Formula; Symmetry; Case; Theory; Average volume per atom [Å³ per atom]; experimental value
MgTi3N4; Cmmm, orthorhombic; -; r²SCAN; 9.6; -
GaSnBi; I4mm, tetragonal; -; r²SCAN; 27.0; -
Ag3ZnIn; P2_1/m, monoclinic; -; r²SCAN; 17.6; -
MgCdSe2; I-42d, tetragonal; -; r²SCAN+rVV10; 27.2; -
ErFe6Sn4Ge2; P6/mmm, hexagonal; -; r²SCAN; 16.4; -
niobium indium carbide MAX phase; -; -; r²SCAN; 15.8; -
α-anhydrous beryllium sulfate; -; -; r²SCAN+rVV10; 11.2; volume 11.59 Å³/atom (diffraction)
LaRhP; I41md; -; r²SCAN; 20.6; -
Ag3SbSe4; Pmn2_1, orthorhombic; -; r²SCAN+rVV10; 26.1; -
BaSrO2; R-3m; -; r²SCAN; 19.2; -
Hf4C3; C2/m, monoclinic; -; r²SCAN; 14.2; -
NaInSnO4; Pmc2_1, orthorhombic; -; r²SCAN+rVV10; 12.2; -
Ce2NiPtSn2; Pmc2_1, orthorhombic; -; r²SCAN; 22.6; -
SnPN3; P2_1, monoclinic; -; r²SCAN; 13.6; -
perovskite LaTmO3; -; -; r²SCAN; 14.7; -
CaDyScSe4; P2/m, monoclinic; -; r²SCAN; 27.3; -
Sr5Ge3; I4/mcm; -; r²SCAN; 32.8; volume 32.61 Å³/atom (298 K, diffraction)
Ho5Pt2Bi; I4/mcm, tetragonal; -; r²SCAN+rVV10; 25.1; -
La2FeAlO6; P21/c; -; r²SCAN+U; 11.6; -
Ca3Bi2Te6; R-3m, rhombohedral; -; r²SCANh; 34.4; -
Ba3MgSb2O9; P63/mmc; -; r²SCAN; 14.3; volume 14.21 Å³/atom (diffraction)
Li5Ga6; Cmmm, orthorhombic; -; r²SCAN; 16.2; -
Ba2La2ZnW2O12; R-3; -; r²SCAN; 13.5; -
MgHgTe2; R3m, rhombohedral; -; r²SCAN; 34.6; -
Ag2CuAsS4; I-4; -; HSE; 21.3; -
NaCaTiTaO6; Pc, monoclinic; -; r²SCANh; 11.3; -
HfPt; P-3m1, trigonal; no spin; r²SCAN; 18.3; HfPt (Pm-3m): volume 16.85 Å³/atom (diffraction)
Pr3GaSe2; Immm, orthorhombic; -; r²SCAN; 28.1; -
Sr2Ir2Ge; Immm, orthorhombic; -; r²SCAN; 22.6; -
LaSeI; R-3m, rhombohedral; -; r²SCAN; 39.2; -
CuNiGeO4; Imma, orthorhombic; -; r²SCAN+U; 10.2; -
CuGeAsTe; Pca2_1, orthorhombic; -; r²SCAN; 24.3; -